Formula & Symmetry & System & Method & Remark & Result & experiment \\
\hline
TaTiSi$_{2}$C$_{4}$ & P3m1 & - & HSE06 & - & theoretical E$_{gap}$ 0.00 eV & - \\
BeAg2SiTe4 & I-4 & - & r2SCAN & - & volume 28.1 Å^3/atom & - \\
Ca$_{2}$HfZrSb$_{4}$ (calcium hafnium zirconium antimonide) & P2/m & - & PBEsol & - & volume 27.0 Å^3/atom & - \\
TiPd$_{7}$ intermetallic & Fm-3m & (001)-plane biaxial strain: +3%, cell clamped out of plane & EAM (force field) & without LO-TO splitting & ω$_{max}$(Γ) 235 cm^-1 & - \\
ScBr$_{2}$I & C2/m & - & rVV10 & doubtful: it relaxed to a cell whose proportions differ from the given one's by over 8% & volume 30.7 Å^3/atom & - \\
Ni$_{3}$In intermetallic & Pm-3m & +2.4% strain applied along the [001] axis & PBEsol & - & theoretical E$_{gap}$ 0.00 eV & unstrained Ni3In (P63/mmc): band gap 0 eV (a metal, no gap) \\
NbMo intermetallic & Pm-3m & - & LDA & - & E$_{f}$ -0.13 eV per atom & - \\
niobium(IV) sulfide & R-3m & under an applied pressure of 0.5 GPa & r²SCAN+rVV10 & - & D(E) averaged from about 0.2 eV below to about 0.2 eV above E$_{F}$ 0.611 states/eV per atom; mean carrier speed at the Fermi energy 4.409 10⁵ m/s & - \\